Simulation summary

At the Tersoff (force field) level, 6H-SiC (space group P63mc) (-2% biaxial strain in the (0001) plane) shows a cell volume per atom of 10.0 A^3/atom. In experiments on unstrained SiC (6-layer polytype, P63mc), the volume is 10.36 Å³/atom (diffraction).

At the PBE+U level, TlCo6InO8 (space group I4/m) shows a cell volume per atom of 13.1 A^3/atom.

At the PBE level, zinc blende AlN (biaxial ε_∥ = +1.6%, (110) plane) shows a cell volume per atom of 10.9 A^3/atom. Experiment gives unstrained AlN (P63mc) a volume of 10.43 Å³/atom (diffraction).

According to PET-OMat-S (machine-learned potential), monoclinic TiMoN2 (titanium molybdenum nitride) (space group Cc) (biaxial ε_∥ = -0.75%, (100) plane) has a cell volume per atom of 9.9 A^3/atom.

According to rev-vdW-DF2, rhombohedral Pb3ZnSSe3 (space group R3m) has a cell volume per atom of 32.6 A^3/atom.

At the GFN1-xTB (tight binding) level, monoclinic In2GaN3 (indium gallium nitride) (space group Cm) shows a cell volume per atom of 15.7 A^3/atom.

According to SevenNet-0 (machine-learned potential), monoclinic RuNiGe2 (ruthenium nickel germanide) (space group P2_1) (biaxial ε_∥ = +3%, (010) plane) has a cell volume per atom of 14.1 A^3/atom.

According to PET-OMAD-S (machine-learned potential), orthorhombic ordered PtGe0.5Si0.5 (space group Pmma) (biaxial ε_∥ = -2%, (001) plane) has a cell volume per atom of 14.7 A^3/atom.

According to GFN1-xTB (tight binding), orthorhombic C3Si5 (space group Cmm2) has a cell volume per atom of 13.3 A^3/atom.

According to GFN1-xTB (tight binding), trigonal TiS2 (titanium sulfide) (space group P-3m1) (biaxial ε_∥ = -1.5%, (0001) plane) (remark: doubtful: it relaxed to a cell whose proportions differ from the given one's by over 8%) has a cell volume per atom of 17.0 A^3/atom. When unstrained TiS2 (P-3m1) is measured, the volume is 18.96 Å³/atom (diffraction).

At the PET-OMat-S (machine-learned potential) level, cubic MnPtAs (manganese platinum arsenide) (space group F-43m) shows a cell volume per atom of 18.1 A^3/atom.

At the PBE level, wurtzite CdO shows a cell volume per atom of 17.1 A^3/atom. Measurements on CdO (Fm-3m) find a volume of 12.94 Å³/atom (diffraction).

According to PET-OMat-S (machine-learned potential), tetragonal intermetallic Ti2Ag (space group I4/mmm) (uniaxially strained by -1.5% along [110]) has a cell volume per atom of 17.3 A^3/atom.

According to PBE+D3(BJ), monoclinic MoSSe (space group Cm) (biaxial ε_∥ = +1%, (100) plane) has a cell volume per atom of 18.8 A^3/atom.

According to PBE, cubic intermetallic In2Pb (space group Fd-3m) has a cell volume per atom of 29.3 A^3/atom.

At the r²SCAN level, Ru2IrNiSi8 (space group R3m) shows a cell volume per atom of 14.5 A^3/atom.

According to PBE, tetragonal ordered PtIn1.5Ga0.5 (space group P-4m2) (P = 4.5 GPa) has a cell volume per atom of 20.6 A^3/atom.

At the PBEsol+D3(BJ) level, InGa2P3 (space group P3m1) shows a cell volume per atom of 21.6 A^3/atom.

At the r²SCAN level, orthorhombic intermetallic NbWAl6 (space group Cmmm) shows a cell volume per atom of 15.2 A^3/atom.

According to PBEsol, cubic intermetallic LiIn (space group Fd-3m) has a cell volume per atom of 19.4 A^3/atom. Measurements on LiIn (Fd-3m) find a volume of 19.53 Å³/atom (diffraction).

According to MACE-MPA-0 (machine-learned potential), monoclinic intermetallic PdRuCo8 (space group P2/m) (biaxial ε_∥ = -2%, (010) plane) has a cell volume per atom of 11.5 A^3/atom.

At the PET-OMat-S (machine-learned potential) level, orthorhombic NiSO4 (space group Cmcm) shows a cell volume per atom of 11.1 A^3/atom. When it is measured, the volume is 10.68 Å³/atom (diffraction).

At the PBE level, rhombohedral KYS2 (potassium yttrium sulfide) (space group R-3m) shows a cell volume per atom of 26.0 A^3/atom. In the lab, it shows a volume of 25.54 Å³/atom (293 K, diffraction).

According to PBE, orthorhombic ordered Sn0.5Ge0.5O2 (space group Cmmm) has a cell volume per atom of 11.5 A^3/atom.

According to PBEsol, Mg6SSe5 (space group P3m1) has a cell volume per atom of 25.5 A^3/atom.

According to r²SCAN, TaNb2W4Al (space group P4/mmm) (+1.2% biaxial strain in the (110) plane) has a cell volume per atom of 16.8 A^3/atom.

According to rev-vdW-DF2, SnCdSSe (space group Pm) has a cell volume per atom of 24.2 A^3/atom.

At the MACE-MPA-0 (machine-learned potential) level, monoclinic Hf5C5O2 (space group C2/m) shows a cell volume per atom of 12.1 A^3/atom.

At the PET-OMat-S (machine-learned potential) level, tetragonal intermetallic Mn3Ni9Ga4 (space group P4/mmm) (biaxial ε_∥ = +1.6%, (001) plane) shows a cell volume per atom of 12.0 A^3/atom.

According to PW91, tetragonal intermetallic NaSn2 (space group I4/mmm) has a cell volume per atom of 28.6 A^3/atom. In the lab, NaSn2 (C2/m) shows a volume of 28.91 Å³/atom (150 K, diffraction).

According to PET-OMat-S (machine-learned potential), cubic Sr4SiIBr3 (space group P-43m) has a cell volume per atom of 44.0 A^3/atom.

At the MACE-MPA-0 (machine-learned potential) level, orthorhombic Cu2NiO4 (copper nickel oxide) (space group Imma) (biaxial ε_∥ = -1%, (001) plane) (remark: doubtful: it relaxed to a cell whose proportions differ from the given one's by over 8%) shows a cell volume per atom of 10.1 A^3/atom.